Benchmark for UPb3 (Pm-3m)

### Density
| source | value | notes |
|---|---|---|
| r2SCAN | 12.44 g/cm³ | calculated |
| lab | 12.93 g/cm³ | L12, X-ray density, X-ray powder diffraction |

### Volume
| source | value | notes |
|---|---|---|
| r2SCAN | 28.69 Å³/atom | calculated |
| lab | 27.36 Å³/atom | diffraction |

### Formation energy
| source | value | notes |
|---|---|---|
| r2SCAN | -0.139 eV/atom | calculated |
| lab | -80.01 kJ/mol, or -0.2073 eV/atom | formation enthalpy, 298 K, direct reaction |
| lab | -65.92 kJ/mol, or -0.1708 eV/atom | formation enthalpy, AuCu3 type, 298.15 K |